DFT results

Fe$_{2}$Hf (Fd-3m, No. 227)
functional: PBEsol
cell volume per atom: 14 Å3/atom

BaFe2ZrO6 (P4/mmm)
functional: rigid-ion Morse (force field)
cell volume per atom: 12 Å3/atom

InAl4P5 (R3m), -0.5% uniaxial strain along [0001]
functional: PBEsol
cell volume per atom: 21 Å3/atom

NbO$_{5}$Ta (P2$_{1}$/m, No. 11)
functional: PBEsol
cell volume per atom: 14 Å3/atom

Br$_{4}$Pb (P-43m, No. 215)
functional: r2SCAN+rVV10
cell volume per atom: 35 Å3/atom

AlCu$_{4}$Ga$_{3}$O$_{8}$ (P-3m1, No. 164)
functional: PBEsol
cell volume per atom: 11 Å3/atom

Ru (Im-3m)
functional: AM05
cell volume per atom: 14 Å3/atom
measured: Ru (P63/mmc): volume = 13.57 Å³/atom (diffraction)

BaAg2As2 (I4/mmm), +4.5% uniaxial strain along [100]
functional: PBEsol
cell volume per atom: 23 Å3/atom
measured: unstrained BaAg2As2 (I4/mmm): volume = 23.02 Å³/atom (295 K, diffraction)

AlAs$_{3}$In$_{2}$ (P3m1, No. 156)
functional: PBEsol
cell volume per atom: 26 Å3/atom

HfO$_{6}$Sr$_{2}$Ti (P4/mmm, No. 123), +3% (001) biaxial strain
functional: RPBE
cell volume per atom: 14 Å3/atom

Hf$_{2}$IrSi$_{8}$Ti$_{5}$ (Pm, No. 6), +2.4% (010) biaxial strain
functional: PBEsol
cell volume per atom: 15 Å3/atom

C$_{4}$NbTi$_{7}$ (R3m, No. 160), -2.4% (10-10) biaxial strain
functional: PET-MAD-S 1.6 (machine-learned potential)
cell volume per atom: 13 Å3/atom

TiTaNbN3 (C2/m)
functional: LDA
cell volume per atom: 10 Å3/atom

MoO$_{8}$TaV (P1, No. 1), P1-type order, 100% pairs of dissimilar atoms
functional: PBEsol
cell volume per atom: 13 Å3/atom

CoAl (R-3m), -0.5% biaxial strain in the (0001) plane
functional: MEAM (force field)
cell volume per atom: 13 Å3/atom

Co$_{4}$GeSn (P-6m2, No. 187)
functional: MACE-MPA-0 (machine-learned potential)
cell volume per atom: 13 Å3/atom

alpha-OSn, +0.5% (001) biaxial strain
functional: PBE+D3(BJ)
cell volume per atom: 18 Å3/atom
measured: unstrained OSn (P4/nmm): volume = 17.48 Å³/atom (diffraction)

WMoO6 (P4mm)
functional: PBEsol
cell volume per atom: 14 Å3/atom

ZrSi5N8 (Pm)
functional: GFN1-xTB (tight binding)
cell volume per atom: 12 Å3/atom

L12 FeNi$_{3}$ (Pm-3m, No. 221), +0.8% (110) biaxial strain
functional: EAM (force field)
cell volume per atom: 10 Å3/atom
measured: unstrained FeNi3 (Pm-3m): volume = 11.14 Å³/atom (diffraction)

HfO2 (Pbca), +2.4% biaxial strain in the (001) plane
functional: SevenNet-0 (machine-learned potential)
cell volume per atom: 12 Å3/atom
measured: unstrained HfO2 (Pbca): volume = 11.04 Å³/atom (diffraction)

Hf$_{3}$N$_{4}$ (Fd-3m, No. 227)
functional: PBEsol
cell volume per atom: 13 Å3/atom
measured: Hf3N4 (I-43d): volume = 10.75 Å³/atom (diffraction)

MgS$_{2}$SeZn$_{2}$ (P3m1, No. 156), under 2 GPa pressure
functional: PET-MAD-S 1.6 (machine-learned potential)
cell volume per atom: 21 Å3/atom

Hf$_{2}$NbO$_{8}$Zr (Cmmm, No. 65)
functional: r2SCAN
cell volume per atom: 12 Å3/atom

AlAs, ε_[111] = +1.5%, uniaxial
functional: PBEsol
cell volume per atom: 23 Å3/atom
measured: unstrained AlAs (F-43m): volume = 22.67 Å³/atom (diffraction)

Ca$_{2}$O$_{6}$PbSn (P4/mmm, No. 123)
functional: MACE-MPA-0 (machine-learned potential)
cell volume per atom: 14 Å3/atom

CoMgO$_{2}$ (Cm, No. 8)
functional: rigid-ion Morse (force field)
cell volume per atom: 12 Å3/atom

B3 AgBr
functional: RPBE+D3
cell volume per atom: 32 Å3/atom
measured: AgBr (Fm-3m): volume = 24.07 Å³/atom (diffraction)

CuSO4 (F-43m)
functional: PBE
cell volume per atom: 20 Å3/atom
measured: CuSO4 (Pnma): volume = 11.27 Å³/atom (100 K, diffraction)

GaSb (I-4m2, No. 119)
functional: PET-MAD-S 1.6 (machine-learned potential)
cell volume per atom: 23 Å3/atom

SnSiC2 (P3m1)
functional: PBE
cell volume per atom: 13 Å3/atom

Sn2Si2CGe3 (R3m)
functional: GFN1-xTB (tight binding)
cell volume per atom: 22 Å3/atom